According to PBEsol, ZrGe3Si2N8 [#5] has a unit cell dimension a of 9.665 Å, a b lattice parameter of 6.687 Å, a cell parameter along the c axis of 6.606 Å, a D_calc of 5.050 g/cm³, a mean nearest-neighbour distance of 1.782 Å and a conventional unit cell angle β of 132.7 °.
According to GLLB-SC, In2GaAlS6 [P-6m2] (at 2 GPa) has an effective mass of electrons of 0.20 mₑ.
According to PET-OMat-S (machine-learned potential), Re2NiSn [#40] has a lowest zone-center optical phonon frequency (negative if imaginary) of 46.70 1/cm.
At the r2SCAN level, CoFe [#166] shows a net spin moment of 2.3 μB per atom. In experiments on CoFe (Pm-3m), the saturation moment per atom is 2.42 μB (ordered alloy).
At the MACE-MPA-0 (machine-learned potential) level, YMn3Nb3Ge6 [#183] (+0.8% biaxial strain in the (0001) plane) shows an average volume per atom of 17 A^3/atom.
At the PBEsol level, rock-salt PbSe [Fm-3m] (+1% biaxial strain in the (111) plane) (remark: without LO-TO splitting) shows a highest optical phonon frequency at Γ of 55 1/cm. Experimentally, unstrained PbSe (Fm-3m) has a zone-centre TO phonon of 44 cm⁻¹ (300 K).
At the PET-OMat-S (machine-learned potential) level, Cs2YAsSe [#187] (+0.8% uniaxial strain along [11-20]) (remark: doubtful: it relaxed to a cell whose proportions differ from the given one's by over 8%) shows an energy difference ΔE with respect to the unstrained lattice of 0.066 meV per atom and a uniaxial stress (+ tensile, − compressive) of 0.013 GPa.
According to PBE, ZrMnFe [#8] has a unit cell dimension a of 8.552 Å, a b lattice parameter of 4.920 Å, a cell parameter along the c axis of 8.167 Å and a conventional unit cell angle β of 90.50 °.
At the PBEsol level, Ta3VN4O4 [#8] (on the lattice of Ta3NbN4O4) (remark: doubtful) shows a hole effective mass (harmonic mean over directions) of 1.513 mₑ.
At the PBEsol level, ordered Ge0.25Si0.75 [#156] (+1.2% biaxial strain in the (0001) plane) (remark: doubtful: the gap is so narrow that the bands may be inverted) shows an effective mass of electrons of 0.28 mₑ.
According to PBE, Ca3MnAl9Si5 [#189] has a net spin moment of 0.0 μB per atom.
At the r2SCAN level, GeSi7C8 [P3m1] shows a unit cell dimension a of 3.096 Å, a cell parameter along the c axis of 20.28 Å, a D_calc of 3.603 g/cm³, a mean nearest-neighbour distance of 1.891 Å, a min. Ge–1NN distance of 1.923 Å and a longest Ge–X distance (X = first-shell neighbor) of 1.992 Å.
At the PBEsol level, MgCoO2 [#166] (at 8 GPa) shows a unit cell dimension a of 2.899 Å, a cell parameter along the c axis of 14.53 Å, a D_calc of 5.427 g/cm³, a mean nearest-neighbour distance of 2.054 Å, a min. Mg–1NN distance of 2.043 Å and a longest Mg–X distance (X = first-shell neighbor) of 2.043 Å.
At the revPBE level, CdZnS2 [P3m1] (+2.4% biaxial strain in the (10-10) plane, other dimensions held) shows a hole effective mass (harmonic mean over directions) of 0.489 mₑ, an energy difference ΔE with respect to the unstrained lattice of 10.33 meV per atom and a direction-averaged in-plane stress σip (positive for tension) of 2.718 GPa.
At the HSE06@PBE level, SiGe [Cm] (-2% biaxial strain in the (010) plane) shows a calculated minimum direct band gap of 0.987 eV.
According to GW (G0W0 from LDA), wurtzite lithium chloride (-0.8% uniaxial strain along [0001]) has a calculated minimum direct band gap of 8.790 eV. In the lab, unstrained LiCl (rock-salt, Fm-3m) shows a band gap of 9.5 eV (approximate).
According to LDA, CoNi3Ge8 [#123] has a density of states within about 0.4 eV of the Fermi energy of 0.376 states/eV per atom.
At the MACE-MPA-0 (machine-learned potential) level, BiMn2ScO6 [#146] (-1.6% biaxial strain in the (0001) plane) shows an average volume per atom of 12 A^3/atom.
At the PBEsol level, B3As2Sb [#156] (-0.8% uniaxial strain along [0001]) shows a unit cell dimension a of 3.495 Å, a cell parameter along the c axis of 8.495 Å, a D_calc of 5.619 g/cm³, a mean nearest-neighbour distance of 2.083 Å, a min. As–1NN distance of 2.039 Å and a longest As–X distance (X = first-shell neighbor) of 2.122 Å.
According to LDA, ordered InP0.5As0.5 [#115] (remark: without LO-TO splitting) has a highest optical phonon frequency at Γ of 305 1/cm.
At the PET-MAD-S 1.6+D3(BJ) (machine-learned potential) level, InAl2Bi3 [#119] shows a formation energy per atom of 0.0 eV per atom.
According to GLLB-SC, Li8GeO6 [#148] (-0.8% biaxial strain in the (0001) plane) has an effective mass of electrons of 0.74 mₑ.
According to PBEsol, Ni2NH [P-4m2] (at 8 GPa) has a unit cell dimension a of 2.582 Å, a cell parameter along the c axis of 4.649 Å, a D_calc of 7.093 g/cm³, a mean nearest-neighbour distance of 1.703 Å, a min. Ni–1NN distance of 1.667 Å and a longest Ni–X distance (X = first-shell neighbor) of 1.811 Å.
According to LDA, HfW2VN2 [#99] (at 6 GPa) has a unit cell dimension a of 3.044 Å, a cell parameter along the c axis of 7.441 Å, a D_calc of 15.05 g/cm³, a mean nearest-neighbour distance of 2.108 Å, a min. N–1NN distance of 1.969 Å and a longest N–X distance (X = first-shell neighbor) of 2.229 Å.
According to PET-MAD-S 1.6 (machine-learned potential), ordered Hf1.5Zr0.5N [#38] (-1.2% uniaxial strain along [001]) has an energy difference ΔE with respect to the unstrained lattice of 2.014 meV per atom and a uniaxial stress (+ tensile, − compressive) of -3.651 GPa.
According to AM05, AlCu [#221] (at 6 GPa) has an average volume per atom of 12 A^3/atom. When AlCu (C2/m) at ambient pressure is measured, the volume is 14.03 Å³/atom (diffraction).
According to PBE, Ti4FePb2 [#140] has a formation energy per atom of -0.2 eV per atom.
At the PBEsol level, HfVCSi [R3m] shows an average volume per atom of 13 A^3/atom.
According to BLYP, Hf3Si3N8 [#146] has an effective mass of electrons of 1.04 mₑ.
According to PET-OMat-S (machine-learned potential), Cd5Al3 [#38] (-1% biaxial strain in the (001) plane) (remark: doubtful) has an energy difference ΔE with respect to the unstrained lattice of 1.262 meV per atom and a direction-averaged in-plane stress σip (positive for tension) of -0.928 GPa.
At the PBEsol level, germanium dioxide [#205] shows a lowest zone-center optical phonon frequency (negative if imaginary) of 177.1 1/cm.
At the PBEsol level, InZnAs [#216] shows a D_calc of 6.120 g/cm³, a mean nearest-neighbour distance of 2.822 Å, a unit cell dimension a of 6.518 Å and a ⟨dNN⟩ (In site, 4-fold coordination) of 2.822 Å.